Calculated properties

[revTPSS] Cd4As2Se (space group P-6m2): calculated energy band gap = 0.00 eV
[HSE06] wurtzite InN (space group P6_3mc), under uniaxial strain of -0.75% in the [1-100] direction: calculated energy band gap = 0.49 eV [measured: unstrained InN (P63mc): band gap 0.7 eV (photoluminescence)]
[r2SCAN] Rb2PtC2 (space group P-3m1), constrained to the Cs2PtC2 lattice: lowest optical phonon frequency at Γ (imaginary shown as negative) = 30.64 cm⁻¹
[GW (G0W0@LDA)] wurtzite GaN (space group P6_3mc): calculated energy band gap = 2.93 eV [measured: band gap 3.39 eV (wurtzite, 298 K)]
[rev-vdW-DF2] BiMnS3 (space group C2/m), +0.75% isotropic strain within the (010) plane: mean atomic volume = 21.8 A^3/atom
[LDA] PbZrO2Se (space group P4/mmm): average electron effective mass = 0.12 mₑ
[HSE06] BiSbS3, nanosheet (remark: doubtful): electron affinity χ = 5.13 eV
[PBEsol] Ni5CoSn2 (space group Amm2), pressure: 5 GPa: mean atomic volume = 12.1 A^3/atom
[PBE] WVO4 (space group Cmmm), -1% isotropic strain within the (010) plane: length of lattice vector a = 6.578 Å, lattice constant b = 6.880 Å, cell parameter along the c axis = 2.833 Å, ρ_calc = 7.739 g/cm3, average nearest-neighbor distance ⟨d_NN⟩ = 1.956 Å, minimum first-shell distance around O = 1.929 Å
[PBE] ZnCdSSe (space group Pm), under uniaxial strain of +1% in the [010] direction: mean atomic volume = 24.8 A^3/atom
[PBEsol] Bh CoPt (space group P-6m2), at 4 GPa: calculated energy band gap = 0.00 eV [measured: CoPt (phase not stated) at ambient pressure: band gap 0 eV (metallic, no gap)]
[LDA] ScTlS2 (space group P6_3/mmc), +2% isotropic strain within the (10-10) plane: calculated minimum direct band gap = 1.466 eV
[GFN1-xTB (tight binding)] ordered Si0.5Ge0.5 (space group Cc), -3% isotropic strain within the (010) plane: E(ε) − E(0) = 19.73 meV atom⁻¹, mean in-plane stress σ_∥ (positive = tensile) = -4.486 GPa
[PBE] ordered Hf0.5Ti0.5O2 (space group I-4m2), -0.75% isotropic strain within the (001) plane: lowest optical phonon frequency at Γ (imaginary shown as negative) = -107.0 cm⁻¹, direction-averaged optical dielectric constant = 5.364, long-wavelength refractive index n_∞ averaged over polarisation directions = 2.316, signed birefringence (n_ε − n_ω) = -0.148 [measured: Hf0.5Ti0.5O2 (orthorhombic, Pbcn): refractive index 2.2 (film, at 550 nm, annealed, XPS Hf:Ti 0.38:0.62)]
[revPBE] NaLaVO4 (space group I4mm), ferromagnetic order: net magnetization = 0.11 μ_B/atom
[PBE] zircon-type CaCrO4, +1.5% isotropic strain within the (001) plane: length of lattice vector a = 7.447 Å, cell parameter along the c axis = 6.269 Å, ρ_calc = 2.982 g/cm3, average nearest-neighbor distance ⟨d_NN⟩ = 1.794 Å, minimum first-shell distance around Cr = 1.659 Å, distance from chromium to the furthest atom in its first coordination sphere = 1.659 Å [measured: unstrained CaCrO4 (H0_3 type, I41/amd): a = 7.26, c = 6.35 Å; unstrained CaCrO4 (I41/amd): density 3.22 g/cm³ (293 K)]
[PW91] ordered W0.5Mo0.5Te2, nanosheet, in-plane ε_xx = ε_yy = +2.4%: average electron effective mass = 0.37 mₑ
[PBEsol] Pb2TiSnO6 (space group P4/mmm), pressure: 12 GPa: relative volume change = -5.778 %
[vdW-DF] Mn6GaSn (space group P-6m2), ferromagnetic order (remark: doubtful: it includes the strain energy of another functional's geometry): enthalpy of formation = 0.27 eV per atom
[PET-MAD-S 1.6 (machine-learned potential)] NaSr2SiCl (space group P4mm): elastic tensor component C44 = 3.45 GPa, isotropic Poisson ratio (VRH) = 0.254
[PBEsol] rock-salt HfC (space group Fm-3m), -1% isotropic strain within the (001) plane: lowest optical phonon frequency at Γ (imaginary shown as negative) = 434.6 cm⁻¹
[MACE-MPA-0+D3(BJ) (machine-learned potential)] Lu3GaO6 (space group R3): enthalpy of formation = -3.41 eV per atom
[rSCAN] L21 Cu2NiSn (remark: doubtful: it includes the strain energy of another functional's geometry): enthalpy of formation = 0.07 eV per atom [measured: Cu2NiSn (alloy, Fm-3m): formation enthalpy -56.39 kJ/mol (298 K, tin solution drop calorimetry)]
[SevenNet-0 (machine-learned potential)] Fe5CoPtMn (space group P4/mmm): elastic tensor component C11 = 233.7 GPa, elastic tensor component C12 = 244.8 GPa, elastic tensor component C13 = 156.4 GPa, elastic tensor component C33 = 216.9 GPa, elastic tensor component C44 = 84.02 GPa
[PBE] Fe4CoPtNi2 (space group P4mm): calculated energy band gap = 0.00 eV
[PBEsol] WMoS4, sheet, -1.5% biaxial strain in its plane: VBM depth below vacuum = 5.76 eV
[rVV10] HgSbO2 (space group R-3m): calculated energy band gap = 0.00 eV
[vdW-DF2] hexagonal LaBr3, +1.2% isotropic strain within the (0001) plane: mean atomic volume = 34.4 A^3/atom [measured: unstrained LaBr3 (P63/m): volume 30.98 Å³/atom (diffraction)]
[SevenNet-0 (machine-learned potential)] cubic BaZrO3, pressure: 6 GPa (remark: without LO-TO splitting): highest Γ-point phonon frequency = 519 cm⁻¹ [measured: BaZrO3 (cubic perovskite, Pm-3m) at ambient pressure: highest zone-centre phonon 516 cm⁻¹ (single crystal, infrared reflectivity with Kramers-Kronig analysis)]
[r2SCAN] AlGaMgSe4 (space group R3m): mean atomic volume = 23.9 A^3/atom
[LDA] Cr2Te3 (space group R-3), +3.6% uniaxial strain along [0001]: mean atomic volume = 22.1 A^3/atom [measured: unstrained Cr2Te3 (P-31c): volume 24.27 Å³/atom (diffraction)]
[LDA (VWN)] γ-TiCu (space group P4/nmm), -2% uniaxial strain along [001]: calculated energy band gap = 0.00 eV